Calculations on HfTiZrS3Se3 [R3, no. 146] with HSE06+D3 yield an average volume per atom of 23.2 Å³/atom.
With rVV10, we obtain for Hf2Zr2VSe10 [C2/m, no. 12] an average volume per atom of 24.8 Å³/atom.
With PBEsol, we obtain for ZrBi [P213, no. 198] an average volume per atom of 23.8 Å³/atom. Measurements on ZrBi (Cmcm) find a volume of 24.80 Å³/atom (293 K, diffraction).
With PBEsol, we obtain for BaSrPd2P2 [P-3m1, no. 164] an average volume per atom of 22.5 Å³/atom.
With PBEsol, we obtain for Cu6Se3SCl4 [R3] an average volume per atom of 21.2 Å³/atom.
Calculations on tungsten tetraboride [Immm, no. 71] with PBEsol yield an average volume per atom of 8.4 Å³/atom. Measurements on WB4 (P63/mmc) find a volume of 7.42 Å³/atom (diffraction).
Calculations on Cd8Zn2SeS7Te2 [C2, no. 5] with r2SCAN yield an average volume per atom of 26.2 Å³/atom.
Calculations on Cu3BiS4 [Pmn21, no. 31] with r2SCAN yield an average volume per atom of 20.2 Å³/atom.
With PET-MAD-S 1.6+D3(BJ) (machine-learned potential), we obtain for ZnCdHg4S2Se4 [Cm, no. 8] an average volume per atom of 26.6 Å³/atom.
With PET-OMat-S (machine-learned potential), we obtain for Ca2Ni6Cu3Ag [Imm2, no. 44] an average volume per atom of 14.7 Å³/atom.
With r2SCAN, we obtain for Y8RuCu2 [C2/m] an average volume per atom of 25.8 Å³/atom.
Calculations on HfMoSi [P-62m, no. 189] with PET-OMAD-S (machine-learned potential) yield an average volume per atom of 16.1 Å³/atom.
With r2SCAN, we obtain for LaPt4In [F-43m, no. 216] an average volume per atom of 19.0 Å³/atom.
Calculations on rock-salt indium(III) arsenide with PET-MAD-S 1.6 (machine-learned potential) yield an average volume per atom of 23.0 Å³/atom. Experiment gives InAs (F-43m) a volume of 27.79 Å³/atom (diffraction).
Calculations on Y3Sc3In2N8 [P2/m] with r2SCAN yield an average volume per atom of 13.0 Å³/atom.
Calculations on Sc2AsSb [C2/m, no. 12] with HSEsol+SOC yield an average volume per atom of 22.1 Å³/atom.
Calculations on MnNi2Ga3 [P4/mmm, no. 123] with MACE-MPA-0 (machine-learned potential) yield an average volume per atom of 12.9 Å³/atom.
With HSE06, we obtain for W8Cr [I4/mmm, no. 139] an average volume per atom of 15.4 Å³/atom.
Calculations on Sc5RhGa4 [P4/mmm, no. 123] with PBEsol yield an average volume per atom of 17.8 Å³/atom.
With r2SCAN, we obtain for tetragonal scheelite lutetium niobate an average volume per atom of 11.9 Å³/atom.
Calculations on Ga5N3SeS2 [Pmm2, no. 25] with PET-OMAD-S (machine-learned potential) yield an average volume per atom of 15.3 Å³/atom.
Calculations on Ca3MgAg2Tl6Al3 [F222, no. 22] with PBEsol yield an average volume per atom of 24.4 Å³/atom.
Calculations on BaCa7Pb16 [Pm, no. 6] with PBEsol yield an average volume per atom of 30.5 Å³/atom.
Calculations on CaAg2GeS4 [I222] with r²SCAN+D3(BJ) yield an average volume per atom of 21.3 Å³/atom.
Calculations on Cd2OSe [I-42d] with PBEsol yield an average volume per atom of 21.2 Å³/atom.
Calculations on Al2Ga2SeTe5 [P1, no. 1] with PET-OMAD-S (machine-learned potential) yield an average volume per atom of 29.7 Å³/atom.
With HSE06, we obtain for Ag3TeSe3Cl [R3m] an average volume per atom of 28.8 Å³/atom.
With GFN1-xTB (tight binding), we obtain for Ge4Si9C [Cm] an average volume per atom of 20.6 Å³/atom.
Calculations on PdNiCu4 [P4/mmm, no. 123] with EAM (force field) (remark: doubtful: it relaxed to a cell whose proportions differ from the given one's by over 8%) yield an average volume per atom of 12.3 Å³/atom.
Calculations on TaTiCo6 [Pmm2] with r2SCAN (remark: doubtful) yield an average volume per atom of 12.1 Å³/atom.
Calculations on Ni6AuAg3In2 [P3m1, no. 156] with PET-OMat-S (machine-learned potential) yield an average volume per atom of 16.3 Å³/atom.
With EAM (force field), we obtain for B2 PtAl [Pm-3m, no. 221] an average volume per atom of 15.4 Å³/atom.